First-principles data

compound & symmetry & case & experiment & method & remark & result \\
\hline
PtLaMgGe$_{2}$ & I-4m2, No. 119 & cobalt-for-platinum substitution, 1 out of 5 & - & r2SCAN & - & substitution energy 2.03 eV \\
HfTi4NbN6 & Pm & neutral N vacancy (next to 1 Hf and 5 Ti), 24-atom cell & - & PBEsol & - & density of states within about 0.4 eV of the Fermi level 0.397 states/eV per atom \\
NbAs2 & C2/m & (100) surface, 4.1 Å film & - & r2SCAN & - & mean distance to the nearest neighbour 2.554 Å; distance between the film's outermost nuclei 3.277 Å; shortest distance between two atoms 2.526 Å \\
Ru$_{2}$MgGe$_{2}$ & P4/mbm, No. 127 & platinum-for-ruthenium substitution, 1 out of 12 & - & r2SCAN & - & substitution energy -0.01 eV \\
MnFrBr$_{3}$ & P6$_{3}$/mmc, No. 194 & (10-10) facet, film thickness 19.8 Å & - & HSE06 & not the ground state & surface energy 0.08 J/m² \\
Rh$_{11}$PtCr$_{4}$ & I4/mmm, No. 139 & - & - & vdW-DF-cx & - & density of states within about 0.4 eV of the Fermi level 1.055 states/eV per atom; spin polarisation near the Fermi level 32.74 %; largest spin moment on one atom 2.039 μB \\
SnPbO$_{3}$ & R-3, No. 148 & (11-20) facet, film thickness 8.2 Å & bulk SnPbO3 (Fd-3m): band gap = 2.8 eV (powder, UV-vis diffuse reflectance) & HSE06 & - & calculated band gap 4.16 eV \\
Sc3AlN4 & P2/m & neutral N vacancy (site 6 of 6), 32-atom cell & - & PBEsol & - & calculated gap between filled and empty levels 0.000 eV \\
SnRh$_{2}$Y & P6$_{3}$/mmc, No. 194 & (10-10) facet, film thickness 11.5 Å & - & N12 & - & work function 3.56 eV \\
YPd2Al & P63/mmc & Si substituting for Al, 1 in 8 & - & SOGGA & - & density of states within about 0.4 eV of the Fermi level 0.531 states/eV per atom \\
In2Ga2SnO8 & P-1 & Al substituting for In, 1 in 4 & - & r2SCAN & - & lattice constant a 3.178 Å; lattice constant b 6.290 Å; lattice constant c 8.376 Å; mean distance from the doped site to its 4 nearest neighbours 1.783 Å; change in volume per atom 0.837 % \\
RuPrGe & P4/nmm, No. 129 & - & - & r2SCAN & - & formation energy -0.85 eV per atom \\
ZnAcAsO & P4/nmm, No. 129 & (1 0 1) facet, film thickness 7.6 Å & - & TASK & - & calculated smallest direct gap 2.033 eV \\
Ga$_{2}$AlIr$_{6}$Ca$_{6}$ & Immm, No. 71 & - & - & PBEsol & - & density of states within about 0.4 eV of the Fermi level 0.484 states/eV per atom; energy of mixing from Ca2Ir2Ga and Ca2Ir2Al in the Immm structure -0.151 meV/atom \\
rhombohedral Sb & - & substitutional platinum atom, 1 out of 32 & - & PBEsol & - & substitution energy -0.07 eV \\
ordered GaSe$_{0.5}$S$_{0.5}$ & Pmn2$_{1}$, No. 31 & 2D slab, 1-layer slab & - & evGW0@PBEsol & - & calculated band gap 3.92 eV \\
PdZr$_{2}$Sb$_{3}$ & P-4m2, No. 115 & - & - & PBEsol & - & density of states within about 0.4 eV of the Fermi level 0.542 states/eV per atom \\
SnInAu$_{4}$Sb$_{2}$ & I4/mmm, No. 139 & (1 0 0) facet, film thickness 14.1 Å & - & HSE06 & doubtful & density of states within about 0.2 eV of the Fermi level 0.425 states/eV per atom \\
TaPt2 & Immm & (110) surface, 11.4 Å film & - & r2SCAN & - & work function 4.87 eV \\
SnO$_{2}$ & Pnma, No. 62 & (1 0 0) facet, film thickness 9.2 Å & SnO2 (P42/mnm): ionisation energy = 7.9 eV (valence band maximum relative to vacuum) & r2SCAN & - & ionization potential 7.23 eV \\
AlB2-type CrB$_{2}$ & - & (10-11) facet, film thickness 5.8 Å & - & TM & - & density of states within about 0.2 eV of the Fermi level 0.540 states/eV per atom; spin polarisation near the Fermi level 6.82 %; largest spin moment on one atom 0.296 μB \\
Sr6GeN2 & C2/m & (010) surface, 7.9 Å film & - & optB88-vdW & - & work function 2.36 eV \\
TlHgKTe & F-43m, No. 216 & (1 1 0) facet, film thickness 5.7 Å & - & r2SCAN & doubtful: the cells may differ in a second way, such as a distortion that only some of them made, so their differences needn't come from the stated change & surface energy 0.16 J/m² \\
AuLaS$_{2}$ & Pmma, No. 51 & (0 0 1) facet, film thickness 11.5 Å & - & PET-MAD-S 1.6 (machine-learned potential) & - & surface energy 0.32 J/m² \\